Computed values

Compound, Space group, Case, Theory, Remark, Result, observed
Co7NiB8, Pm, -, LDA, -, electronic density of states near the Fermi level (within about 0.4 eV) 0.327 states/eV per atom, -
6R-TaS2, R3m, "Ge substituting for Ta (site 2 of 2), 1 in 8", HSE06+D3(BJ), -, electronic density of states near the Fermi level (within about 0.4 eV) 0.283 states/eV per atom, -
Y4GeBi2Te, P2/m, "neutral vacant bismuth site (site 1 of 2), 32-site supercell", HSE06, -, electronic density of states near the Fermi level (within about 0.4 eV) 0.191 states/eV per atom, -
TaVCo, Ima2, -, r2SCAN, -, electronic density of states near the Fermi level (within about 0.4 eV) 1.019 states/eV per atom; enthalpy of mixing ΔH_mix from the I4/mcm end members Ta2Co and V2Co 29.59 meV per atom, -
Co4GaSe8, F-43m, -, HSE06, -, electronic density of states near the Fermi level (within about 0.4 eV) 0.317 states/eV per atom, -
Pt7Ag, Fm-3m, "neutral vacant silver site, 32-site supercell", r²SCAN+SOC, -, electronic density of states near the Fermi level (within about 0.4 eV) 1.094 states/eV per atom, -
Sc2Co3Al, R-3m, "neutral boron at an interstitial site, 24-site supercell", OFR2, -, electronic density of states near the Fermi level (within about 0.4 eV) 0.927 states/eV per atom, -
hexagonal YSi2, -, "substitutional indium on the yttrium site, 1 out of 8", PBEsol, -, electronic density of states near the Fermi level (within about 0.4 eV) 0.498 states/eV per atom, -
Ta5NbC6, P-3m1, "neutral tantalum on the niobium site, 48-site supercell", BEEF-vdW, -, electronic density of states near the Fermi level (within about 0.4 eV) 0.305 states/eV per atom, -
cubic Laves phase ThOs2, -, "substitutional yttrium on the thorium site, 25% Y doping", HSE06, -, electronic density of states near the Fermi level (within about 0.4 eV) 0.618 states/eV per atom, -
Ca2MgPt4Ge3, C222, "neutral Pt vacancy (site 2 of 3), 30-atom cell", r²SCAN+D3(BJ), -, electronic density of states near the Fermi level (within about 0.4 eV) 0.437 states/eV per atom, -
LaCu7O12, Im-3, "neutral vacant copper site (6-fold site), 40-site supercell", HSE06, -, electronic density of states near the Fermi level (within about 0.4 eV) 0.183 states/eV per atom, -
GeSi8C, R3m, "P substituting for Si (site 1 of 8), 1 in 32", GFN1-xTB (tight binding), -, electronic density of states near the Fermi level (within about 0.4 eV) 0.118 states/eV per atom, -
MgMn6Sn6, P6/mmm, -, PBEsol, -, electronic density of states near the Fermi level (within about 0.4 eV) 0.607 states/eV per atom; electron spin polarization in an energy window around E_F -28.88 %; largest on-site spin moment 2.330 μ_B, "ordered moment 2.32 μB (powder, for Mn, 2 K, neutron diffraction)"
Co2PdAu6, C2/m, -, PBEsol, -, electronic density of states near the Fermi level (within about 0.4 eV) 1.020 states/eV per atom; electron spin polarization in an energy window around E_F -70.07 %; isotropic shear modulus μ (Hill approximation) 42.28 GPa; VRH Young's modulus 117.7 GPa; ω_max(Γ) of the simulation cell 198.4 1/cm; largest on-site spin moment 1.848 μ_B, -
MnCoPdNi, P42/mmc, "Al substituting for Co, 1 in 8", r2SCAN, -, electronic density of states near the Fermi level (within about 0.4 eV) 0.520 states/eV per atom; electron spin polarization in an energy window around E_F -41.28 %; cell spin magnetic moment 51.66 μ_B; largest on-site spin moment 3.866 μ_B, -
Hf3Co4Si4, Immm, -, HISS, -, electronic density of states near the Fermi level (within about 0.4 eV) 0.346 states/eV per atom, -
IrIn3, Cmcm, "substitutional mercury on the indium site (3-fold site), 1 out of 18", r²SCAN+SOC, -, electronic density of states near the Fermi level (within about 0.4 eV) 0.374 states/eV per atom, -
ScRh2PtB, P2/m, "substitutional zinc on the platinum site, 1 out of 6", HSEsol, -, electronic density of states near the Fermi level (within about 0.4 eV) 0.156 states/eV per atom, -
fcc PuH2, -, -, HSE06, not the ground state, electronic density of states near the Fermi level (within about 0.4 eV) 0.617 states/eV per atom; electron spin polarization in an energy window around E_F 85.68 %; largest on-site spin moment 4.541 μ_B, -
SrZn3, Pmmn, -, r2SCAN, -, electronic density of states near the Fermi level (within about 0.4 eV) 0.428 states/eV per atom, -
BaSrAgCuO4, Pmmm, -, TASK, -, electronic density of states near the Fermi level (within about 0.4 eV) 0.158 states/eV per atom, -
HfNb3WC5, R3m, "neutral vacant carbon site (site 4 of 5), 40-site supercell", r2SCAN, -, electronic density of states near the Fermi level (within about 0.4 eV) 0.313 states/eV per atom, -
HfTaC2, P3m1, "substitutional manganese on the hafnium site (site 1 of 3), 1 out of 9", r2SCAN, "doubtful: the run may have ended in a false, metastable or unconverged electronic or spin state", electronic density of states near the Fermi level (within about 0.4 eV) 0.276 states/eV per atom; electron spin polarization in an energy window around E_F 0.53 %; cell spin magnetic moment 0.260 μ_B; largest on-site spin moment 0.230 μ_B, -